DFT results

Calculations on UPtCu₄ (F-43m, No. 216) with DFT-PBEsol yield a shear modulus (Hill average) of 73.38 GPa, a Young's modulus (Hill average) of 194.8 GPa, an elastic constant C11 of 278.7 GPa, an elastic constant C12 of 142.3 GPa, an elastic constant C44 of 77.03 GPa and a Poisson's ratio (Hill average) of 0.327.
Calculations on Ti₂Co₃Ge (P6₃/mmc, No. 194) with DFT-HSE06 (remark: doubtful: it includes the strain energy of another functional's geometry) yield a formation energy of -0.12 eV/atom.
With HISS, we obtain for TiRhCoIn (I-4m2, No. 119) a net magnetic moment of 0.00 μB/atom.
Calculations on Ta₂W₂S₇Te (P3m1, No. 156) with r²SCAN+D3(BJ) yield a formation energy of -0.95 eV/atom.
With MACE-MPA-0 (machine-learned potential), we obtain for Li₂AgAsSeS₃ (Cm, No. 8) a volume of 22.5 Å³/atom.
With MACE-MPA-0 (machine-learned potential), we obtain for Cr₄BC (I422, No. 97) (+1.6% equibiaxial strain in (001)) an energy relative to the unstrained cell of 9.688 meV/atom and a mean in-plane stress, positive in tension of 10.63 GPa.
Calculations on pyrite-type SiN₂ (uniaxial strain ∥ [001]: -2.4%) with PET-OMat-S (machine-learned potential) yield an energy relative to the unstrained cell of 9.314 meV/atom and a uniaxial stress, positive in tension of -17.06 GPa.
Calculations on Fe₃Pt (P4/mmm, No. 123) with EAM (force field) yield a volume of 11.6 Å³/atom. Experiment gives Fe3Pt (Pm-3m) a volume of 12.97 Å³/atom (diffraction).